Calculated properties

We ran r²SCAN+rVV10 on Li₈Pb₃ (R3̄m) and found that its calculated density is 5.48 g/cm³, its formation energy with respect to competing phases is -3 meV per atom, its E_coh is 2.41 eV per atom and its N(E_F) is 0.19 per eV per atom. When Mg₂GeO₄ (magnesium orthogermanate) (Fd3̄m) is calculated with Boltzmann equation in r²SCAN, the off-diagonal share of the lattice thermal conductivity at room temperature from r2SCAN Boltzmann transport is 2.00 %, the ratio of κ_L in the most conductive direction to that in the least conductive at room temperature (Boltzmann transport, r²SCAN) is 1.00, the minimum over directions of the lattice thermal conductivity κ_l at room temperature from r2SCAN Boltzmann transport is 34.29 W m⁻¹ K⁻¹, the average phonon linewidth-to-frequency ratio at room temperature from the Boltzmann transport equation with r2SCAN is 0.76 %, the average lattice thermal conductivity at room temperature from the Boltzmann transport equation with r2SCAN is 34.29 W m⁻¹ K⁻¹ and the average lattice thermal conductivity at room temperature for a grain size of 50 nm (r2SCAN) is 13.1 W m⁻¹ K⁻¹. When cadmium germanium phosphide chalcopyrite is calculated with ensemble Monte Carlo (on r²SCAN's valleys corrected by HSE06), the electron v_avg from x = 0 to 50 nm under an applied field of 100 kV/cm is 2.37 10⁷ cm/s and the drift velocity of electrons in an electric field of 100 kV/cm is 0.66 10⁷ cm/s. We ran r²SCAN+U on Gd2ZnTiO6 (P21/c) and found that its calculated lowest direct bandgap is 3.58 eV. Experimentally, Gd2ZnTiO6 (P21/c) has a band gap of 3.8 eV (powder, diffuse reflectance). When Li₂CaGeO₄ (lithium calcium germanate) (I4̄2m) is calculated with r²SCAN's bands fitted to HSE06's (with spin-orbit coupling), the electronic band gap used (HSE06 hybrid functional, spin-orbit effects included) is 6.17 eV. When tetragonal spinel copper chromite is calculated with Boltzmann equation in the hybrid HSE06 (remark: without scattering by spins), the ratio of κ_L along the most conductive direction to that along the least conductive at room temperature (Boltzmann transport, HSE06) is 1.27, the HSE06-BTE phonon thermal conductivity at room temperature, minimised over all directions is 6.05 W m⁻¹ K⁻¹ and the mean phonon thermal conductivity at room temperature from Boltzmann transport with the HSE06 hybrid functional is 7.12 W m⁻¹ K⁻¹. We ran r2SCAN on the (301) surface of B₂Mo₂Ta (P4/mbm) and found that its work function Φ is 4.4 eV. We ran r²SCANh on wurtzite-stannite Cu₂MgS₄Si and found that its calculated energy gap is 3.0 eV. Experiment gives Cu2MgS4Si (Pmn21) a band gap of 3.2 eV (powder, UV/Vis/NIR diffuse reflectance). When Sb₄Ta₅ (I4/m) is calculated with r2SCAN, the calculated density is 12.18 g/cm³, the formation energy with respect to competing phases is -36 meV per atom, the E_coh is 5.76 eV per atom and the N(E_F) is 0.40 per eV per atom. We ran r²SCAN0 on Ba₃Ga₄O₉ (P1̄) and found that its calculated lowest direct bandgap is 5.85 eV, its calculated density is 5.24 g/cm³ and its formation energy with respect to competing phases is -19 meV per atom. When Bi₃SbTe₆ (P2₁/m) is calculated with r²SCAN+rVV10, the mean atomic volume is 36 A^3/atom. When BeCd₃Te₄ (I4̄2m) is calculated with r²SCAN+rVV10 with the gap of HSE06, with independent particles, the imaginary refractive index k of the film at 633 nm is 0.00 and the 633 nm refractive index (RI) of the film is 2.96.